Computed values

Q: What does r2SCAN meta-GGA give for LiCu₄FeO₈ (space group P2/m)?
A: The density is 4.56 g/cm³, the energy above competing phases is 116 meV/atom and the cohesive energy is 4.07 eV/atom.

Q: What does r2SCAN meta-GGA give for K₂LiScH₆ (space group Fm3̄m) (spin-restricted)?
A: The calculated band gap is 3.13 eV.

Experiment gives WSe2 (P63/mmc) a formation enthalpy of -190.2 kJ/mol, or -0.6571 eV/atom (298.15 K, third-law evaluation of vapour pressures at 1173-1423 K, uncertainty 10 kJ/mol, Knudsen effusion).
Q: What does r2SCAN+D4 give for 2H-WSe₂ (space group P6₃/mmc)?
A: The formation energy is -0.59 eV per atom.

Task: estimate the r2SCAN+D4 result for AlMoO4(IO3) (space group P3).
Answer: volume 15.3 Å³ per atom

Task: estimate the r2SCAN meta-GGA result for PuFeH₈ (space group Fm3̄m).
Answer: largest atomic moment 4.89 μB, magnetisation 0.00 T, size of the spin polarisation at Fermi level 0.0 % and lead of parallel spins over the best other order -30 meV per magnetic atom

Task: estimate the HSE06 hybrid DFT result for SrZn₂OS₂ (space group Imm2).
Answer: magnetic moment 0.00 μB per atom

Task: estimate the r2SCAN+U result for Ag₂NiCl₄ (space group Cmmm).
Answer: spin polarisation of a current along its best direction 0.0 %, largest altermagnetic splitting 0.00 eV and mean altermagnetic splitting 0.000 eV

Measurements on MnCO3 (R-3c) find a volume of 10.32 Å³/atom (diffraction).
Q: What does r2SCAN+U give for MnCO₃ (space group P6₃22)?
A: The volume is 10.6 Å³ per atom.